DFT results

formula & space group & method & result & experiment \\
\hline
monoclinic CuP2 & P2_1/c, monoclinic & HSEsol & unit cell dimension a 5.750 angstrom; cell parameter along the b axis 4.764 angstrom; cell length c 7.462 angstrom; β angle 112.61 deg & a = 5.8, b = 4.806, c = 7.526 Å (X-ray diffraction, on the paper's own axes) \\
orthorhombic SnSe & Pnma, orthorhombic & DFT-PBE & unit cell dimension a 11.790 angstrom; cell parameter along the b axis 4.206 angstrom; cell length c 4.568 angstrom & a = 11.53 Å (low-temperature orthorhombic, Pnma setting, powder XRD, on the paper's own axes) \\
rhombohedral RbTbSe2 & R-3m, rhombohedral & AM05 & unit cell dimension a 4.205 angstrom; cell length c 23.757 angstrom & a = 4.22, c = 23.631 Å (153 K, diffraction) \\
dhcp La & P63/mmc & revPBE+D3 & unit cell dimension a 3.645 angstrom; cell length c 11.681 angstrom & a = 3.77 Å (hcp) \\
rhombohedral TlBiTe2 & R-3m, rhombohedral & LAK & unit cell dimension a 4.679 angstrom; cell length c 24.655 angstrom & a = 4.527 Å (X-ray diffraction) \\
rock-salt AgBr & Fm-3m, cubic & r2SCAN+rVV10 & unit cell dimension a 5.735 angstrom & a = 5.774 Å (fcc) \\
cubic ZrW2O8 & P2_13, cubic & vdW-DF-cx & unit cell dimension a 9.223 angstrom & a = 9.155 Å (302 K, diffraction) \\
delafossite CuGaO2 & R-3m, rhombohedral & optB88-vdW & unit cell dimension a 3.007 angstrom; cell length c 17.308 angstrom & a = 2.98, c = 17.1 Å (delafossite) \\